First-principles data

Sr<sub>2</sub>NH (space group Fd-3m, no. 227) / OFR2 / hole eff. mass (directional harmonic avg.) 4.185 m_0
CrPd<sub>9</sub>Au<sub>2</sub> (space group I4/mmm, no. 139), I4/mmm configuration, 56% heteroatomic pairs / MACE-MPA-0 (machine-learned potential) / E<sub>form</sub> -0.06 eV atom⁻¹
FeAl<sub>5</sub> (space group P-62m, no. 189), opposite spins on successive (10-10) layers / PBEsol / magnetic moment 0.00 μ_B/atom
Ba4AgAu2Bi (space group R3m), R3m order with 75% unlike pairs / r2SCAN / DOS near E<sub>F</sub> (about ±0.4 eV) 0.570 states/eV per atom / energy relative to the ordered R-3m structure 1.289 meV/atom
SiO2 (space group P6322), -1.6% uniaxial strain along [0001] / HSE06 (remark: doubtful) / hole eff. mass (directional harmonic avg.) 1.560 m_0
PS (space group C2/c, no. 15), at a pressure of 3 GPa / HSE06+D3(BJ) / computed E<sub>g</sub> 2.47 eV
Na2UF6 (space group P321) / GAM / V/N 13.4 Å³ per atom [experiment: Na2UF6 (P3): volume = 13.01 Å³/atom (diffraction)]
Pb2SnS3 (space group Pmmn) / HSE06 / computed direct gap E<sub>g</sub>,dir 1.196 eV